{"formula": "GeSi2O6", "sg": "C222", "xc": "PBEsol", "volume [Å3/atom]": 14.8}
{"formula": "zincblende ZnS", "sg": "F-43m", "xc": "revPBE+D3(BJ)", "volume [Å3/atom]": 19.2, "lab value": "volume 20.51 Å³/atom (diffraction)"}
{"formula": "PtNiGeSi", "sg": "Pm", "case": "biaxial ε_∥ = +1%, (100) plane", "xc": "PBEsol", "volume [Å3/atom]": 14.2}
{"formula": "GaBP2", "sg": "P-6m2", "xc": "rev-vdW-DF2", "volume [Å3/atom]": 20.4}
{"formula": "marcasite-type RuTe2", "sg": "Pnnm", "case": "+3.6% uniaxial strain parallel to [100]", "xc": "TPSS", "volume [Å3/atom]": 23.5, "lab value": "unstrained RuTe2 (Pnnm): volume 22.66 Å³/atom (diffraction)"}
{"formula": "NbW2Si6", "sg": "C222", "case": "+3% uniaxial strain parallel to [100]", "xc": "PET-OMAD-S (machine-learned potential)", "volume [Å3/atom]": 13.9}
{"formula": "hcp Co", "sg": "P63/mmc", "xc": "MEAM (force field)", "volume [Å3/atom]": 11.1, "lab value": "volume 11.08 Å³/atom (diffraction)"}
{"formula": "Pd6Si2Ge", "sg": "P3", "xc": "PBEsol", "volume [Å3/atom]": 14.2}
{"formula": "Ge7SSe3Te3", "sg": "Cm", "xc": "PBEsol", "volume [Å3/atom]": 23.5}
{"formula": "Zn2InAlO5", "sg": "P63/mmc", "xc": "WC", "volume [Å3/atom]": 11.5}
{"formula": "Ti3VSi4", "sg": "Pm", "xc": "PET-OMat-S (machine-learned potential)", "volume [Å3/atom]": 14.5}
{"formula": "LaOs3Si2", "sg": "P6/mmm", "xc": "SevenNet-l3i5 (machine-learned potential)", "volume [Å3/atom]": 17.3}
{"formula": "ZrTiN2", "sg": "P-6m2", "xc": "r2SCAN", "volume [Å3/atom]": 10.8}
{"formula": "Au4Ag", "sg": "C2/m", "case": "+1.5% uniaxial strain parallel to [010]", "xc": "EAM (force field)", "volume [Å3/atom]": 16.9}
{"formula": "KLiTa2O6", "sg": "R3", "case": "-2.4% biaxial strain in the (0001) plane", "xc": "CHGNet 0.3.0 (machine-learned potential)", "volume [Å3/atom]": 12.4}
{"formula": "In4TeSe2S", "sg": "P3m1", "xc": "PBE+D4", "volume [Å3/atom]": 30.2}
{"formula": "InAlPAs", "sg": "Pmm2", "xc": "PBE+D3(BJ)", "volume [Å3/atom]": 24.0}
{"formula": "Sc2InGaO6", "sg": "R3", "xc": "MACE-MPA-0 (machine-learned potential)", "volume [Å3/atom]": 11.8}
{"formula": "VTa3P4", "sg": "Pmm2", "xc": "PET-OMat-S (machine-learned potential)", "volume [Å3/atom]": 15.3}
{"formula": "polarite (BiPd)", "case": "biaxial ε_∥ = +0.5%, (001) plane", "xc": "PBE", "volume [Å3/atom]": 22.1, "lab value": "unstrained BiPd (Cmc21): volume 20.90 Å³/atom (diffraction)"}
{"formula": "EuRhSi", "sg": "Pnma", "xc": "PBE+U", "volume [Å3/atom]": 19.4}
{"formula": "Ba2ZrPbO6", "sg": "Fm-3m", "xc": "PBE", "volume [Å3/atom]": 15.7}
{"formula": "Cs2Fe2As2O9", "sg": "P-1", "xc": "PBE+U", "volume [Å3/atom]": 19.7}
{"formula": "NbCo2Al", "sg": "P4/mmm", "xc": "AM05", "volume [Å3/atom]": 12.5}